First-principles data

rutile SnO2 (space group P42/mnm), -3% biaxial strain in the (001) plane by DFT (PBEsol) -> lowest optical phonon at the zone centre (negative if imaginary) 64.64 cm⁻¹, mean lattice thermal conductivity at 300 K 32.86 W/(m K), lattice thermal conductivity across the c axis at 300 K 29.73 W/(m K), lattice thermal conductivity along the c axis at 300 K 39.12 W/(m K), mean lattice thermal conductivity at 300 K with a single isotope of each element 34.23 W/(m K); vs experiment: unstrained SnO2 (P42/mnm): thermal conductivity = 30.3 W/(m K) (ceramic, 311 K, 98% SnO2, bulk density 6.62 g/cm3), thermal conductivity = 98 W/(m K) (along c, 300 K); unstrained SnO2 (rutile, P42/mnm): thermal conductivity = 55 W/(m K) (in the basal plane)
ordered HgSe₀.₂₅Te₀.₇₅ (space group P4̄m2) by DFT (PBEsol) (remark: without LO-TO splitting) -> highest zone-center phonon frequency 149 cm-1